Calculated properties

Compound	Space group	Case	Theory	Theoretical lowest direct band-gap energy E_dir [eV]	measured
tetragonal YGe2TaO8	I-4m2, #119	-	PBE0@PBE	6.239	-
trigonal Ga2InP2As	P3m1, #156	P = 6 GPa	GW (G₀W₀@LDA)	0.891	-
monoclinic Cs2BiPO4	C2, #5	-	HSE06	2.910	-
tetragonal BiAlO3	P4mm, #99	-	HSE06@PBE	3.526	-
BaCaTi2O6	P4mm	+1.5% biaxial strain in the (001) plane	GW (G₀W₀@PBE)	3.901	-
cubic SrTiO3	-	biaxially strained by +2% in the (110) plane	PBE0	4.143	unstrained SrTiO3 (perovskite, Pm-3m): smallest direct gap = 3.75 eV (ellipsometry)
cubic PbSrTi2O6	Fm-3m, #225	in the BaSrTi2O6 lattice	GGA-PBE	1.865	-
trigonal Pb4SSe2Te	P3m1, #156	-	HSE03	1.292	-
rhombohedral GaAlO3	R3c, #161	-	HSE06@PBE	6.074	GaAlO3 (alloy, R-3c): band gap = 6.45 eV (film, XPS energy-loss onset)
alpha-PbO2-type SnO2	Pbcn	-	r2SCAN+rVV10	2.101	SnO2 (Pbcn): band gap = 3.74 eV (film, optical transmission)
cubic Cs2SeBr6	Fm-3m, #225	-	r²SCAN	2.353	-
BaS	Fm-3m	on the lattice of PbS	GGA-PBE	1.766	unstrained BaS (phase not stated): smallest direct gap = 3.94 eV (2 K, at X)
ScAlN2	P3m1	-1.5% biaxial strain in the (0001) plane	r²SCAN	3.394	-
orthorhombic SiGe	Ama2, #40	-0.8% uniaxial deformation along [100]	PBE0	1.656	-
monoclinic NaAgGeS3	P2_1, #4	-	GGA-PBE	1.298	-
cubic MgZn3S4	P-43m, #215	biaxially strained by -1.5% in the (111) plane	r²SCAN	2.800	Zn0.75Mg0.25S (alloy, P63mc): band gap = 3.95 eV (film, 300 K, optical transmission)
wurtzite MgO	P63mc	+5.4% shear strain between [1-100] and [0001]	GGA-PBE	3.356	unstrained MgO (magnesia, Fm-3m): band gap = 7.8 eV
triclinic YTaBr7Cl	P1, #1	biaxially strained by +2.4% in the (100) plane	HSE06	2.402	-
tetragonal Mg4CdO5	I4/m, #87	in the Mg4ZnO5 lattice	HSEsol	5.203	-
tetragonal InPS4	I-4, #82	P = 4 GPa	HSE06@PBE	3.472	InPS4 (I-4) at ambient pressure: band gap = 3.44 eV
zinc-blende BeSe	F-43m	+1.5% shear strain between [110] and [001]	r2SCANh	5.641	unstrained BeSe (zincblende, F-43m): smallest direct gap = 5.5 eV (direct gap at zone centre)
rhombohedral Al2PSb	R3m, #160	biaxially strained by -2% in the (0001) plane	HSE06@PBE	1.126	-
orthorhombic GaAl2Sb2As	Imm2, #44	-	HSE06@PBE	1.091	-
monoclinic In5AlP6	Cm, #8	uniaxially strained by +3% along [001], zero transverse strain	GGA-PBEsol	0.679	-